{"compound": "Li4Ge2S5O", "space_group": "#8", "method": "RS-DDH+SOC", "computed minimum vertical band gap [eV]": 2.318}
{"compound": "C2H6Zn", "space_group": "#14", "system": "at 1 GPa", "method": "DD-RSH-CAM", "computed minimum vertical band gap [eV]": 7.163}
{"compound": "Cu2CdSnTe4", "space_group": "#121", "system": "under biaxial strain of +2.4% in the (110) plane, other dimensions fixed", "method": "HSE06", "computed minimum vertical band gap [eV]": 0.467}
{"compound": "famatinite-type In3GaAs4", "space_group": "I-42m", "system": "+1.5% uniaxial strain along [001]", "lab value": "unstrained In3GaAs4 (alloy, F-43m): band gap = 0.57 eV (13 K, photoluminescence)", "method": "mBJ", "computed minimum vertical band gap [eV]": 0.656}
{"compound": "CdSbP", "space_group": "#5", "method": "LAK", "computed minimum vertical band gap [eV]": 1.291}
{"compound": "HfZrSi2O8", "space_group": "#89", "system": "at the lattice parameters of HfZrTi2O8", "method": "PBEsol", "computed minimum vertical band gap [eV]": 3.348}
{"compound": "SrCF", "space_group": "C2/m", "system": "-3% biaxial strain in the (001) plane", "method": "HSE06", "computed minimum vertical band gap [eV]": 5.313, "strain energy [meV per atom]": 10.85, "mean biaxial stress (tension positive) [GPa]": -3.224}
{"compound": "CsTlSe", "space_group": "P4/nmm", "method": "HSE06", "computed minimum vertical band gap [eV]": 1.595, "median energy of optical transitions [eV]": 4.529}
{"compound": "YScTl2Te4", "space_group": "#10", "method": "HSE06", "computed minimum vertical band gap [eV]": 0.927, "G_H [GPa]": 20.79, "VRH Young's modulus [GPa]": 51.71, "isotropic Poisson ratio (VRH)": 0.244, "polycrystalline longitudinal sound velocity [km s⁻¹]": 3.061, "v_t (polycrystal) [km s⁻¹]": 1.781}
{"compound": "K2LiAg3V2O8", "space_group": "#81", "method": "LC-ωPBE", "computed minimum vertical band gap [eV]": 8.528}
{"compound": "C4H2N4S4", "space_group": "#15", "system": "at 1.5 GPa", "method": "HSE06+D3", "computed minimum vertical band gap [eV]": 4.398}
{"compound": "Os2Sb2TeS", "space_group": "#2", "system": "-3.6% [010] uniaxial strain, lateral dimensions fixed", "method": "HSE06", "computed minimum vertical band gap [eV]": 1.445}
{"compound": "alpha-Si3N4", "space_group": "#159", "lab value": "optical gap = 5.6 eV (powder, diffuse reflectance edge)", "method": "DD-r²SCANH", "computed minimum vertical band gap [eV]": 7.257}
{"compound": "Hf4ZrS9Se", "space_group": "P3m1", "method": "vdW-DF", "computed minimum vertical band gap [eV]": 1.067}
{"compound": "BeHg3SeTe3", "space_group": "Amm2", "method": "TASK", "computed minimum vertical band gap [eV]": 0.384}
{"compound": "tetragonal CaTiO3 perovskite", "system": "-1.5% [001] uniaxial strain", "lab value": "unstrained CaTiO3 (orthorhombic perovskite, Pnma): smallest direct gap = 3.5 eV (Gamma-Gamma, approximate)", "method": "mTASK", "computed minimum vertical band gap [eV]": 3.364}
{"compound": "monoclinic CBr4", "space_group": "#15", "system": "at 6 GPa", "method": "HSE06+D3(BJ)", "computed minimum vertical band gap [eV]": 3.617}
{"compound": "KHg2PSe4", "space_group": "I222", "method": "HSEsol", "computed minimum vertical band gap [eV]": 0.989, "orientationally averaged effective hole mass (harmonic average) [m₀]": 0.341}
{"compound": "Sn2GeZnSe4", "space_group": "#6", "method": "AK13", "computed minimum vertical band gap [eV]": 0.778}
{"compound": "C3H5N9", "space_group": "#2", "system": "biaxial ε_∥ = -2%, (001) plane", "method": "HISS", "computed minimum vertical band gap [eV]": 5.353, "orientationally averaged effective hole mass (harmonic average) [m₀]": 4.900}
{"compound": "SiSe2", "space_group": "#14", "system": "-3% [010] uniaxial strain", "method": "HSE06", "computed minimum vertical band gap [eV]": 3.218, "strain energy [meV per atom]": 1.423, "uniaxial stress (tension positive) [GPa]": -0.576}
{"compound": "BeZn2SSe2", "space_group": "Imm2", "method": "HSE06", "computed minimum vertical band gap [eV]": 3.127}
{"compound": "ZnCN2", "space_group": "#194", "method": "PBEsol", "computed minimum vertical band gap [eV]": 1.748}
{"compound": "NaGaGeO4", "space_group": "#82", "method": "DD-RSH-CAM", "computed minimum vertical band gap [eV]": 7.554}
{"compound": "stannite Cu2HgGeS4", "space_group": "#121", "system": "+2% [100] uniaxial strain", "lab value": "unstrained Cu2HgGeS4 (high-temperature orthorhombic, Pmn21): band gap = 1.6 eV", "method": "sX-LDA", "computed minimum vertical band gap [eV]": 1.212}
{"compound": "Ca2Ni2O5", "space_group": "#123", "method": "HSEsol", "remark": "doubtful", "computed minimum vertical band gap [eV]": 0.942}
{"compound": "LiTaRuSi", "space_group": "F-43m", "method": "r²SCAN0", "computed minimum vertical band gap [eV]": 3.084}
{"compound": "elpasolite Rb2KYF6", "space_group": "#225", "method": "B3LYP", "computed minimum vertical band gap [eV]": 8.348, "median energy of optical transitions [eV]": 18.27}
{"compound": "CaSiF6", "space_group": "#148", "system": "+2% [0001] uniaxial strain", "method": "PBE0", "computed minimum vertical band gap [eV]": 10.51, "median energy of optical transitions [eV]": 20.24}
{"compound": "Se", "space_group": "#148", "system": "at 1.5 GPa", "lab value": "Se (P3221) at ambient pressure: smallest direct gap = 1.95 eV (at an unstated temperature)", "method": "r²SCAN+D3(BJ)", "computed minimum vertical band gap [eV]": 1.502}
{"compound": "Ca2TiSnO6", "space_group": "#225", "system": "at the lattice parameters of Pb2TiSnO6", "method": "HSEsol", "computed minimum vertical band gap [eV]": 4.604}
{"compound": "Cd3Mg3SSe5", "space_group": "Cm", "method": "B3LYP", "computed minimum vertical band gap [eV]": 2.783}